DFT results

r²SCAN+rVV10 run on trigonal gallium aluminum antimonide Ga5AlSb6 in P3m1, V_Sb⁰ defect (site 4 of 6), supercell of 36 atoms (remark: doubtful: the moment doesn't fit the electron count, so bands are partly filled on this k-mesh) finished: total spin magnetic moment of the cell = 0.556 μ_B, largest local spin magnetic moment μ_spin = 0.045 μ_B
LDA run on monoclinic Sr2Pb2BiAs2Cl3 in Cm (remark: doubtful: it includes the strain energy of another functional's geometry) finished: ΔEf = -1.13 eV/atom
GGA-PBE run on hexagonal scandium copper silicide ScCuSi in P-62m, As_Si defect (next to 6 Cu and 3 Sc), site fraction 1/9 finished: energy of substitution = -0.29 eV
GGA-PBEsol run on rhombohedral nickel oxide NiO in R-3m, Sb_Ni defect, site fraction 1/14 (remark: doubtful: the moment doesn't fit the electron count, so bands are partly filled on this k-mesh) finished: total spin magnetic moment of the cell = 1.301 μ_B, largest local spin magnetic moment μ_spin = 1.258 μ_B
r²SCAN run on cubic gadolinium nitride GdN in Fm-3m finished: V/N = 15.4 A^3/atom; vs experiment: volume = 15.62 Å³/atom (diffraction)
GGA-PBEsol run on tetragonal Zn2SSe in P-4m2, Se_S⁰ defect, 32-atom supercell, referenced to the pure elements finished: formation enthalpy = 0.29 eV
LDA run on Mn3Al in Fm-3m, (110) surface, 8.1 Å film (remark: not the ground state; doubtful: the cells may be in different spin or electronic states, so their differences needn't come from the stated change) finished: total magnetic moment per atom = 0.71 μ_B/atom
PBE+D3(BJ) run on beta-H2CdO2, nanosheet, 1-layer slab finished: electron band mass = 0.43 mₑ
GGA-PBEsol run on hexagonal tantalum tungsten nitride Ta2WN3 in P-62m, (10-10) surface plane, 17.9 Å thick film finished: work function Φ = 4.65 eV
PET-OMat-S (machine-learned potential) run on orthorhombic Pt2GeSi in Pmn21, (100) surface plane, 5.5 Å thick film finished: specific surface energy = 1.18 J m⁻²
LDA run on Ge7Si3 in Cm, P substituting for Ge (site 1 of 7), 1 in 21 finished: energy of substitution = 0.49 eV
r²SCAN run on Th2Zn17-type Th2Co17, V_Co⁰ defect (site 4 of 4), 38-atom supercell, Co-rich conditions (remark: doubtful: the cells may differ in a second way, such as a distortion that only some of them made, so their differences needn't come from the stated change) finished: formation enthalpy = 1.27 eV